Computed values

H4MnAs3NS6 (space group R3), P_N center, substituted fraction x = 1/4 by PBE0 → calculated largest energy gap near the Fermi level 3.569 eV, calculated occupied-unoccupied gap 3.569 eV, total spin moment ms of the cell 20 μB, largest on-site spin moment 4.501 μB; vs experimental value: undoped H4MnAs3NS6 (R3): band gap 2.08 eV (optical absorption edge)
Sc2CF2 (space group P-3m1) by r2SCAN+D3(BJ)-ATM → calculated largest energy gap near the Fermi level 1.253 eV, calculated occupied-unoccupied gap 1.253 eV